| crystal | space group | system | functional | mean atomic volume [Å³/atom] | experiment |
|---|---|---|---|---|---|
| ε-Cu3Sn | Pmmn | - | r2SCAN+rVV10 | 13.8 | volume 14.05 Å³/atom (diffraction) |
| rock-salt PbSe | - | - | DFT-r2SCAN | 29.5 | volume 28.45 Å³/atom (120 K, diffraction) |
| Pr2Zr3O8Br2 | Pbcn | - | DFT-r2SCAN | 17.0 | - |
| Y3ZrN4 | Pm-3m | - | DFT-r2SCAN | 13.9 | - |
| Al4Se3 | Pnnm | - | r2SCAN+rVV10 | 21.7 | - |
| ZrPtGe | Pnma | - | DFT-r2SCAN | 17.1 | volume 16.91 Å³/atom (295 K, diffraction) |
| Cu2CdGeTe3S | Cm | - | DFT-r2SCAN | 26.2 | - |
| CaPtAl3 | I4mm | - | DFT-r2SCAN | 19.6 | - |
| PuAl2Ge | P4/mmm | - | DFT-r2SCAN | 19.0 | - |
| La2Cu2Ag | Cmmm | - | DFT (LDA) | 21.3 | - |
| Gd7LuV8F48 | Fm-3m | - | r2SCAN+U | 17.8 | - |
| Zr4O | R-3 | - | DFT-r2SCAN | 19.1 | - |
| spinel Y2CdS4 | Fd-3m | - | r2SCAN+rVV10 | 25.1 | - |
| CaSc2Te4 | C2/m | - | r2SCAN+rVV10 | 31.6 | - |
| Zr2SiAsTe2 | P-4m2 | - | DFT-r2SCAN | 24.2 | - |
| Ag8Bi7RuF32 | I4/mmm | - | r2SCAN0 | 14.8 | - |
| Ru16GaSi15 | Fm-3m | - | DFT-r2SCAN | 12.4 | - |
| Ba3SrTa2O9 | P-3m1 | - | DFT-HSE06 | 15.6 | Ba3SrTa2O9 (P63/mmc): volume 16.34 Å³/atom (diffraction) |
| Nb2Mn3Co | P63/mmc | - | DFT-r2SCAN | 14.0 | - |
| W2MoMn3B4 | Amm2 | - | DFT-r2SCAN | 10.2 | - |
| Sc3Ni2Ir | P-3m1 | - | r2SCAN+rVV10 | 15.8 | - |
| Ge5Te6 | R-3m | - | r2SCAN+D4 | 27.6 | - |
| Hf4ZrN5 | I4/m | - | DFT-r2SCAN | 11.7 | - |
| Sc4AuS2 | Cmcm | - | DFT-r2SCAN | 19.7 | - |
| W64O | I-4m2 | no spin | DFT-r2SCAN | 15.8 | - |
| Ni3Zn | P63/mmc | - | DFT-r2SCAN | 11.0 | - |
| Ba7ZnW8O32 | P1 | without spin polarization | B3LYP | 17.2 | - |
| CaRhGe3 | I4mm | - | DFT-r2SCAN | 19.3 | - |
| YCu2Sb2 | Cmcm | - | DFT-r2SCAN | 20.6 | - |
| Rb2RuO4 | Pnma | - | DFT-r2SCAN | 19.9 | - |
| Sc3SiTe2 | C2/m | - | DFT-r2SCAN | 24.0 | - |
| Mg6TiO8 | Fm-3m | - | DFT-r2SCAN | 9.9 | - |